Q: What does vdW-DF-C09 give for tetragonal Ti-Ir-Ga compound Ti5IrGa2 in I4/mmm?
A: The volume is 15.2 Å³/atom.

Task: estimate the SevenNet-0 (machine-learned potential) result for tetragonal Mn2IrCo2CuAl2 in P-4m2 (P-4m2 order with 100% unlike pairs).
Answer: volume 12.7 Å³/atom

Task: estimate the LDA result for rhombohedral Ag-Zn-Tl compound Ag2Zn3Tl3 in R32.
Answer: volume 19.1 Å³/atom

Task: estimate the r2SCAN result for RhAuCu4 in Pmmm.
Answer: volume 13.0 Å³/atom

Task: estimate the r2SCAN result for trigonal ordered Sn0.5Ge0.4375Si0.0625 in P3m1 (+1.5% biaxial strain in the (11-20) plane).
Answer: volume 29.3 Å³/atom

Q: What does rev-vdW-DF2 give for Ni2AsI in R3m (at 1.5 GPa)?
A: The volume is 19.4 Å³/atom.

Q: What does HSE06 give for SiSn in P-3m1 (+1% uniaxial strain along [11-20])?
A: The volume is 27.2 Å³/atom.

Task: estimate the r²SCAN+SOC result for tetragonal Pt-In compound Pt3In in I4/mmm.
Answer: volume 16.3 Å³/atom
Measurements on Pt3In (Pm-3m) find a volume of 15.86 Å³/atom (diffraction).

Task: estimate the PBEsol result for orthorhombic Ta-Cr compound Ta11Cr in Cmmm (at 8 GPa).
Answer: volume 16.6 Å³/atom

Q: What does r2SCAN give for rhombohedral mercury lead sulfide HgPb4S5 in R-3m?
A: The volume is 25.4 Å³/atom.

Q: What does HSE12s give for Ti3B2O in C2/m?
A: The volume is 10.6 Å³/atom.

Q: What does optB88-vdW give for monoclinic potassium gold chloride KAuCl4 in P21/c?
A: The volume is 27.4 Å³/atom.
In the lab, it shows a volume of 27.61 Å³/atom (diffraction).

Q: What does MACE-MPA-0 (machine-learned potential) give for ZnHgSSe in P3m1?
A: The volume is 25.3 Å³/atom.

Task: estimate the PBEsol result for In3Al2Sb2As3 in Imm2.
Answer: volume 28.4 Å³/atom

Task: estimate the SevenNet-0 (machine-learned potential) result for tetragonal Ti-Nb-Co compound Ti4NbCo5 in P4/mmm (-2.4% biaxial strain in the (100) plane).
Answer: volume 13.4 Å³/atom

Q: What does r2SCAN give for YScAu2Si2 in P3m1 (at 8 GPa)?
A: The volume is 17.9 Å³/atom.

Q: What does SG4 give for monoclinic hafnium nitride Hf4N3 in C2/m?
A: The volume is 12.9 Å³/atom.

Task: estimate the PET-OMat-S (machine-learned potential) result for tetragonal Hf-Fe-Al compound HfFe4Al8 in I4/mmm (at 10 GPa).
Answer: volume 13.1 Å³/atom

Q: What does MACE-MPA-0 (machine-learned potential) give for tetragonal Ag2HgSbTe4 in I-42m?
A: The volume is 36.2 Å³/atom.

Task: estimate the PBEsol result for B19 MoPt.
Answer: volume 14.9 Å³/atom

Q: What does PET-OMat-S (machine-learned potential) give for Ir2CoNiAl4 in P4mm?
A: The volume is 12.8 Å³/atom.

Task: estimate the r2SCAN result for hexagonal Lu-Ni-Ga-In compound Lu3NiGa2In3 in P-62m.
Answer: volume 20.5 Å³/atom

Q: What does PBEsol give for hexagonal manganese chromium boride Mn2CrB6 in P6/mmm?
A: The volume is 7.4 Å³/atom.

Q: What does rev-vdW-DF2 give for cinnabar-type HgSe in P3221 (at 0.5 GPa)?
A: The volume is 26.0 Å³/atom.
Experiment gives HgSe (F-43m) at ambient pressure a volume of 27.98 Å³/atom (diffraction).